Simulation summary

Crystal; Space group; Case; Functional; Remark; Result; experiment
ordered La3Al0.5In0.5C; Fm-3m; -; r2SCAN; -; "near-Fermi-level density of states (DOS, window half-width ≈ 0.4 eV) 0.659 states/eV per atom; maximum zone-centre phonon frequency ω_max of the modelled cell 390.2 1/cm"; -
TiNi2Pt2; C2/m; -; PBEsol; -; "near-Fermi-level density of states (DOS, window half-width ≈ 0.4 eV) 1.212 states/eV per atom; isotropic shear modulus μ (Hill approximation) 81.22 GPa; VRH Young's modulus 218.8 GPa; maximum zone-centre phonon frequency ω_max of the modelled cell 238.4 1/cm; excess enthalpy over a mechanical mixture of I4/m TiNi4 and I4/m TiPt4 -60.85 meV atom⁻¹; ν_H 0.347"; -
La2Ni8PtSi; Immm; -; optB88-vdW; -; near-Fermi-level density of states (DOS, window half-width ≈ 0.4 eV) 0.854 states/eV per atom; -
ordered WTiS3.5Se0.5; P3m1; +1.5% biaxial strain in the (0001) plane; HSE06+D3(BJ); -; "near-Fermi-level density of states (DOS, window half-width ≈ 0.4 eV) 0.179 states/eV per atom; strain energy per atom 6.773 meV atom⁻¹; average in-plane normal stress (+ tensile, − compressive) 3.981 GPa"; -
In4Co4BiSb3; P-43m; +2% uniaxial strain along [110]; HSE06; -; "near-Fermi-level density of states (DOS, window half-width ≈ 0.4 eV) 0.537 states/eV per atom; strain energy per atom 1.212 meV atom⁻¹; axial stress under uniaxial loading (tensile positive) 1.211 GPa"; -
SnPbGe3Si3; Pm; -; PBEsol; -; near-Fermi-level density of states (DOS, window half-width ≈ 0.4 eV) 0.111 states/eV per atom; -
SnGe4Pb7; P3m1; -; vdW-DF3-opt1; -; near-Fermi-level density of states (DOS, window half-width ≈ 0.4 eV) 0.553 states/eV per atom; -
La4Ir4NiPd; C2/m; -; r2SCAN-L; -; near-Fermi-level density of states (DOS, window half-width ≈ 0.4 eV) 0.622 states/eV per atom; -
YGa2; P63/mmc; on the lattice of CaGa2; r2SCAN; -; "near-Fermi-level density of states (DOS, window half-width ≈ 0.4 eV) 0.414 states/eV per atom; maximum zone-centre phonon frequency ω_max of the modelled cell 214.5 1/cm"; -
CaMgGe3; Pmn21; -; LDA; -; near-Fermi-level density of states (DOS, window half-width ≈ 0.4 eV) 0.276 states/eV per atom; -
V5Ni; P2/m; -; PBEsol; -; "near-Fermi-level density of states (DOS, window half-width ≈ 0.4 eV) 1.235 states/eV per atom; maximum zone-centre phonon frequency ω_max of the modelled cell 304.0 1/cm"; -
HfSc3Ta4Ga4; I4mm; -4.5% uniaxial strain along [100]; r2SCAN+D3(BJ)-ATM; -; "near-Fermi-level density of states (DOS, window half-width ≈ 0.4 eV) 0.676 states/eV per atom; axial stress under uniaxial loading (tensile positive) -13.44 GPa"; -
Ir2SbAsTe2; Pm; -; LDA; -; near-Fermi-level density of states (DOS, window half-width ≈ 0.4 eV) 0.094 states/eV per atom; -
YRuO3; Pnma; -; r2SCAN; -; "near-Fermi-level density of states (DOS, window half-width ≈ 0.4 eV) 0.356 states/eV per atom; spin polarization near the Fermi level -73.88 %; isotropic shear modulus μ (Hill approximation) 69.57 GPa; VRH Young's modulus 187.3 GPa; highest spin moment of any atom 0.671 Bohr magnetons; ν_H 0.346"; ordered moment = 0.33 μB (for Ru, 1.7 K, neutron powder diffraction)
Ba2BeAs2; Cmc21; -; HSEsol; -; near-Fermi-level density of states (DOS, window half-width ≈ 0.4 eV) 0.066 states/eV per atom; -
ordered Hf0.5Ti0.5SnS2Se2; P1; -; rVV10; doubtful: it relaxed to a cell whose proportions differ from the given one's by over 8%; "near-Fermi-level density of states (DOS, window half-width ≈ 0.4 eV) 0.272 states/eV per atom; isotropic shear modulus μ (Hill approximation) 15.42 GPa; VRH Young's modulus 39.72 GPa; maximum zone-centre phonon frequency ω_max of the modelled cell 320.1 1/cm; excess enthalpy over a mechanical mixture of Cm TiSnS2Se2 and Cm HfSnS2Se2 2.056 meV atom⁻¹; ν_H 0.288"; -